First-principles data

crystal, symmetry, case, experiment, theory, remark, result
Ba3SrZn8Al2Sn6, Fmm2, -, -, DFT (PBEsol), -, volume 23.5 Å³/atom
Se5TeY5(0 1 0) surface, C2/m, 8.6 Å thick film, -, HSE06 hybrid DFT, doubtful: it includes the strain energy of another functional's geometry, surface energy 0.39 J/m2
Al2Hf2Ni3Pd, P3m1, -, -, PET-OMat-S (machine-learned potential), -, volume 15.1 Å³/atom
In3Ga2N5, Imm2, "neutral In-on-Ga antisite, 30-atom cell, from the pure elements", -, r2SCAN meta-GGA, -, formation energy 1.13 eV
As7Ga3In5P, Pmm2, "Al dopant on a Ga site (Al_Ga) (next to 3 As and 1 P), sublattice concentration 1/6", -, r²SCAN50, -, calculated widest gap near the Fermi level 2.852 eV; calculated gap between filled and empty levels 2.852 eV
Ga2Se2Te, I41md, -, "a = 7.261, c = 10.72 Å (diffraction)", HSE06 hybrid DFT, -, lattice constant a 7.359 Å; lattice constant c 10.90 Å
PtTa8(0 0 1) surface, Fmmm, 6.8 Å thick film, -, HSE03, -, calculated band gap 0.00 eV
CdHg7S4Se4, Pm, "Ag dopant on a Hg site (Ag_Hg) (site 4 of 7), sublattice concentration 1/14", -, HSE06 hybrid DFT, -, calculated widest gap near the Fermi level 0.205 eV; calculated gap between filled and empty levels 0.000 eV
ScZrSi, P-62m, -, -, r2SCAN meta-GGA, -, lattice constant a 7.355 Å; lattice constant c 3.772 Å
Fe2Ni7, P-31m, "neutral Fe vacancy, 27-atom cell", -, r2SCAN meta-GGA, doubtful, net spin moment of the cell 29.75 μB
L12 Ir3Ti, Pm-3m, "vanadium dopant on a Ti site, sublattice concentration 1/8", -, HSE06 hybrid DFT, -, density of states within about 0.4 eV of the Fermi level 0.503 states/eV per atom
Co3Fe4, I4/mmm, -, -, DFT (PBEsol), -, formation energy -0.02 eV/atom